Calculated properties

DFT (PBEsol) gives Mg₅S₃Te₂ in I-4m2 a C13 of 42.35 GPa, a C33 of 47.06 GPa, a C44 of 19.22 GPa, a Poisson's ratio νH in the Hill approximation of 0.368, a longitudinal wave velocity of the polycrystalline aggregate of 4.665 km s⁻¹ and a polycrystalline shear wave velocity of 2.135 km s⁻¹. DFT (PBEsol) gives SnWO₅ in Amm2 a V/N of 14 Å³ per atom. DFT (r2SCAN) gives InGa2BAs4 in Cm a nearest-neighbor distance averaged over As atoms of 2.227 angstrom. PET-OMat-S (machine-learned potential) predicts that Ru2Si in P-62m has a V/N of 14 Å³ per atom. DFT (PBEsol) gives K₂SF₆ in Fm-3m a bulk modulus K of 20 GPa. DFT (PBEsol) gives CuZnSn₂Sb₄ in I-4 (at p = 4.5 GPa) a density of states within about 0.2 eV of the Fermi energy of 0.299 states/eV per atom. DFT (r2SCAN) predicts that NbP in R3m (constrained to the ZrP lattice) has a density of states within about 0.2 eV of the Fermi energy of 0.957 states/eV per atom, an average vF of 3.504 10⁵ m/s, a polarization-averaged intraband plasma energy of 4.436 eV, a free-carrier plasma energy in the ab plane of 4.209 eV, a Drude plasma energy ħω_p along the c axis of 4.859 eV and a direction-averaged ρλ of 9.742 10⁻¹⁶ Ω m². DFT (r2SCAN) gives Sr₂SeTe in R3m a density ρ of 3.421 g cm⁻³, an average distance from each atom to its closest neighbor of 3.059 angstrom, a unit-cell edge length a of 5.055 angstrom, a c-axis lattice parameter of 25.12 angstrom and an average distance from the Sr site to its 4 nearest neighbors of 3.114 angstrom. HSEsol predicts that Ba₂Ag₆SnPb in Amm2 has a V/N of 26 Å³ per atom. DFT (LDA) predicts that Al₂AsSbO₈ in Cmmm (remark: without LO-TO splitting) has a top zone-centre optical mode of 845 1/cm. RS-DDH predicts that ZnO₂ in Pa-3 has a calculated band gap of 5.5 eV. When ZnO2 (Pa-3) is measured, the band gap is 4.6 eV (nanostructure, optical absorption). DFT (r2SCAN) predicts that InGa₃SbAs₃ in Amm2 has a calculated Eg^dir of 0.290 eV. PET-OMAD-S (machine-learned potential) predicts that anti-NiAs-type NbN (at p = 10 GPa) has a polycrystalline shear modulus in the Voigt-Reuss-Hill approximation of 187.3 GPa, an aggregate Young's modulus Y (VRH) of 474.6 GPa, a C11 of 566.6 GPa, a C12 of 234.3 GPa, a C13 of 217.0 GPa and a C33 of 581.1 GPa. In experiments on NbN (hexagonal) at ambient pressure, the Young's modulus is 480 GPa. In experiments on NbN (phase not stated) at ambient pressure, the shear modulus is 156 GPa (isotropic average). DD-RSH-CAM predicts that Cu₂SnBr₆ in R-3 (at p = 4 GPa) has a calculated Eg^dir of 2.762 eV. hybrid DFT (HSE06) predicts that ZnSbS in Pmn2₁ (constrained to the CoSbS lattice) has a calculated band gap of 0.0 eV. DFT (PBEsol) gives Ca2IrSi in Amm2 a V/N of 23 Å³ per atom. LC-ωPBE predicts that Sc3AlN4 in Pm-3m has a calculated band gap of 6.3 eV. DFT (PBEsol) gives Pd₂AuZn₃ in P4/mmm (at p = 2.5 GPa) a density of states within about 0.2 eV of the Fermi energy of 0.270 states/eV per atom. DFT (r2SCAN) predicts that Ga₃Al₂P₃Sb₂ in Imm2 has a unit-cell edge length a of 4.055 angstrom, a unit cell dimension b of 20.34 angstrom, a c-axis lattice parameter of 5.695 angstrom, a density ρ of 4.239 g cm⁻³, an average distance from each atom to its closest neighbor of 2.418 angstrom and a shortest bond length from Sb to its first coordination sphere of 2.585 angstrom. DFT (r2SCAN) gives Al3P2As in C222 a V/N of 21 Å³ per atom. SCAN0 predicts that LuTiNO₂ in I2₁2₁2₁ has a calculated band gap of 3.5 eV. SG4 gives GaAlS₂Se in Cm a heat of formation of -0.7 eV/atom. DFT (LDA) predicts that PtMnTe4 in P2/m (remark: not the ground state) has a density of states within about 0.2 eV of the Fermi energy of 0.551 states/eV per atom, a spin polarisation in the vicinity of the Fermi level of -44.78 % and a maximum local spin moment of 2.139 Bohr magnetons. DFT (PBEsol) gives KLi₂AsS₄ in I-42m an electron band mass of 0.56 mₑ.